First-principles data

Compound	Symmetry	lab value	Functional	Calculated electronic band gap [eV]
monoclinic C₂ILaO₆	C2/c	-	HSE06	3.86
triclinic Ag₈Ge₄Hg₃O₁₆W	P1	-	r2SCAN	0.31
thortveitite-type As₂Ca₂O₇	C2/m	-	DD-RSH-CAM with spin-orbit coupling	8.20
wurtzite-derived Mg₂N₃Sb	Cmc2₁	-	HSE06	2.77
SeZn	-	band gap = 2.7 eV (zincblende, 298 K)	HSE06	2.33
rocksalt NZr	-	band gap = 0 eV (a metal, no gap)	r2SCANh	0.00
tetragonal Ag₈CaGa₈Mg₁₅Te₃₂	I4̄	-	HSEsol	2.12
cubic Ca₇Ce₈H₄₈InRe₈	F4̄3m	-	HSE06	0.32
monoclinic Cd₂MgSe₃	Cc	-	r2SCAN+rVV10	1.73
Cu2ZnSiTe3S	Cm	-	r2SCAN+rVV10	0.56
monoclinic Hf₂Lu₂O₇	C2/m	-	HSE06	5.76
triclinic Hf₇MoO₅₆P₁₆	P1	-	r2SCAN	0.71
trigonal LiSbSe₃Sn	P3m1	-	r2SCAN+rVV10	0.21
tetragonal CdHgSe₂	P4̄m2	-	HSE06	0.63
orthorhombic HfO₂	Pbcn	HfO2 (phase not stated): band gap = 5.9 eV	DD-RSH-CAM with spin-orbit coupling	7.66
cubic GeP₄Se₈	F4̄3m	-	HSE06	0.60